Task: estimate the PBE+D3(BJ) result for monoclinic ordered Sb2S0.5Se0.5Te2 (Pm, no. 6).
Answer: mean atomic volume 29.1 Å^3/atom

Task: estimate the MACE-MPA-0 (machine-learned potential) result for MgAgAs-type LuNiSb.
Answer: mean atomic volume 20.4 Å^3/atom
Measurements on it find a volume of 20.04 Å³/atom (diffraction).